{"formula": "Sr₂Si₅N₈", "sg": "Pmn2₁, No. 31", "case": "using the r²SCAN-relaxed structure", "xc": "r²SCAN with independent particles and HSE06's gap, where absorption reaches 1 per μm", "calculated optical gap [eV]": 4.71, "observed": "optical gap 4.68 eV (at an unstated temperature, by diffuse reflection, on a powder)"}
{"formula": "hexagonal lanthanum oxysulfide", "xc": "LAK", "lattice constant a [Å]": 4.097, "lattice constant c [Å]": 7.035, "observed": "a = 4.049, c = 6.939 Å (single crystal)"}
{"formula": "titanium tetrachloride", "sg": "P2₁/c, No. 14", "xc": "r²SCAN+D3", "volume [Å³/atom]": 29.3, "observed": "volume 29.62 Å³/atom (150 K, diffraction)"}
{"formula": "manganese phosphorus triselenide", "sg": "R3̄, No. 148", "xc": "r²SCAN0", "spin moment of Mn [μB]": 4.57, "observed": "ordered moment 4.74 μB (for Mn, 4.2 K, neutron powder diffraction)"}
{"formula": "hemimorphite (Zn₄Si₂O₇(OH)₂·H₂O)", "xc": "revTPSS", "energy of formation [eV/atom]": -1.65, "observed": "formation enthalpy -3865 kJ/mol for Zn4Si2H4O10 (298.15 K, melt solution calorimetry)"}
{"formula": "K₄Nb₂S₁₁", "sg": "Pca2₁, No. 29", "case": "structure from r2SCAN with the rVV10 vdW correction", "xc": "r²SCANh", "calculated band gap [eV]": 2.24}
{"formula": "Ag₂PdO₂", "sg": "Immm, No. 71", "xc": "MS2", "calculated least direct gap [eV]": 1.10}
{"formula": "cubic BaSnO3", "sg": "Pm-3m", "xc": "r²SCAN0", "calculated band gap [eV]": 4.06, "observed": "band gap 3.1 eV (perovskite)"}
{"formula": "MnNi", "sg": "P4/mmm, No. 123", "xc": "r²SCAN+D4", "volume [Å³/atom]": 12.4, "observed": "volume 11.89 Å³/atom (diffraction)"}
{"formula": "PbF2", "sg": "Fm-3m", "xc": "r²SCAN+D4", "volume [Å³/atom]": 17.5, "observed": "volume 18.02 Å³/atom (diffraction)"}
{"formula": "Ni2TaAl", "sg": "Fm-3m", "xc": "revPBE+D3", "lattice constant a [Å]": 5.898, "observed": "a = 5.96 Å"}
{"formula": "cubic Y2O3", "sg": "Ia-3", "case": "on the r2SCAN structure", "xc": "G0W0 and the Bethe-Salpeter equation, for the lowest exciton, which may be dark or indirect", "calculated optical gap [eV]": 5.74, "observed": "band gap 5.6 eV (approximate)"}